Task: estimate the r²SCAN result for AgCd2AlSe4 (space group Cm) (+3% uniaxial strain along [100]).
Answer: mean atomic volume 27.0 Å3/atom

Task: estimate the HSE result for La2Ir3CuAl4 (space group P-4m2).
Answer: mean atomic volume 18.8 Å3/atom

Q: What does rev-vdW-DF2 give for CrSBr (space group Pmmn)?
A: The mean atomic volume is 22.1 Å3/atom.

Q: What does PET-OMat-S (machine-learned potential) give for Al3B3N3P2As (space group P1)?
A: The mean atomic volume is 12.1 Å3/atom.

Task: estimate the GGA-PBEsol result for SrPdCl6 (space group R-3).
Answer: mean atomic volume 24.9 Å3/atom

Q: What does PET-MAD-S 1.6 (machine-learned potential) give for Cd4Te3Se (space group P-43m) (-0.8% biaxial strain in the (001) plane)?
A: The mean atomic volume is 33.4 Å3/atom.

Q: What does GGA-PBEsol give for VW3O8 (space group Immm) (-2.4% uniaxial strain along [001])?
A: The mean atomic volume is 10.6 Å3/atom.

Q: What does HSE give for La4SiGe3 (space group Cm)?
A: The mean atomic volume is 26.6 Å3/atom.

Task: estimate the HSE result for Ag5Se2Cl (space group C2/m) (+1.6% biaxial strain in the (001) plane).
Answer: mean atomic volume 22.9 Å3/atom

Q: What does HSE give for Ta5Mn4Ni (space group P4/mmm)?
A: The mean atomic volume is 14.2 Å3/atom.

Q: What does HISS give for cubic BaTiO3 (space group Pm-3m)?
A: The mean atomic volume is 12.4 Å3/atom.
Measurements on BaTiO3 (Pm-3m) find a volume of 12.86 Å³/atom (diffraction).

Task: estimate the SCAN result for Cr3Ge (space group Pm-3n).
Answer: mean atomic volume 11.5 Å3/atom

Task: estimate the Stillinger-Weber (force field) result for Cd3ZnS2Te2 (space group P3m1).
Answer: mean atomic volume 27.8 Å3/atom

Task: estimate the TM result for In3Ga2As3Sb2 (space group Imm2) (+1.5% uniaxial strain along [010]).
Answer: mean atomic volume 28.3 Å3/atom

Q: What does TPSS give for NbAg2 (space group P6/mmm)?
A: The mean atomic volume is 17.0 Å3/atom.

Task: estimate the HSE result for GaAl4P2As3 (space group R3m).
Answer: mean atomic volume 21.8 Å3/atom